{"formula": "Na1 S2 Yb1", "sg": "No. 166", "xc": "revPBE", "local spin moment on Yb [μ_B]": 0.53}
{"formula": "NaYbP2S6", "sg": "P-1", "xc": "r2SCAN+D3", "local spin moment on Yb [μ_B]": 0.69}
{"formula": "As1 Yb1", "sg": "No. 225", "xc": "rVV10", "local spin moment on Yb [μ_B]": 0.00, "lab value": "ordered moment 0.82 μB (for Yb)"}
{"formula": "O7 Ti2 Yb2", "sg": "No. 227", "xc": "vdW-DF2", "local spin moment on Yb [μ_B]": 0.78, "lab value": "ordered moment 0.95 μB (for Yb, at 0.06 K, by neutron diffraction, on a powder)"}
{"formula": "K1 S4 Si1 Yb1", "sg": "No. 4", "xc": "PBEsol", "local spin moment on Yb [μ_B]": 0.56}
{"formula": "YbPO4", "sg": "I41/amd", "xc": "r2SCAN", "local spin moment on Yb [μ_B]": 0.95}
{"formula": "Yb-211 (BaYb₂CuO₅)", "xc": "B3LYP", "local spin moment on Yb [μ_B]": 0.98, "local spin moment on Cu [μ_B]": 0.67}
{"formula": "rock-salt YbP", "xc": "r2SCAN+D4", "local spin moment on Yb [μ_B]": 0.63, "lab value": "ordered moment 0.79 μB (for Yb)"}
{"formula": "double perovskite Ba₂YbTaO₆", "xc": "PBE0", "local spin moment on Yb [μ_B]": 0.98}
{"formula": "Cd1 S4 Yb2", "sg": "No. 227", "xc": "BEEF-vdW", "local spin moment on Yb [μ_B]": 0.45}
{"formula": "YbVO4", "sg": "I41/amd", "xc": "RPBE", "local spin moment on Yb [μ_B]": 0.79}
{"formula": "monoclinic KYbW₂O₈", "xc": "PBEsol", "local spin moment on Yb [μ_B]": 0.84}